Computed values

Formula; System; Theory; Result; experimental value
marcasite-type osmium diphosphide; uniaxial [100] strain of +2%; DFT (LDA); atomic volume 14.6 Å3/atom; unstrained OsP2 (Pnnm): volume = 14.64 Å³/atom (diffraction)
Heusler CrFe2Si; -; DFT-PBEsol; enthalpy of formation -0.34 eV atom⁻¹; -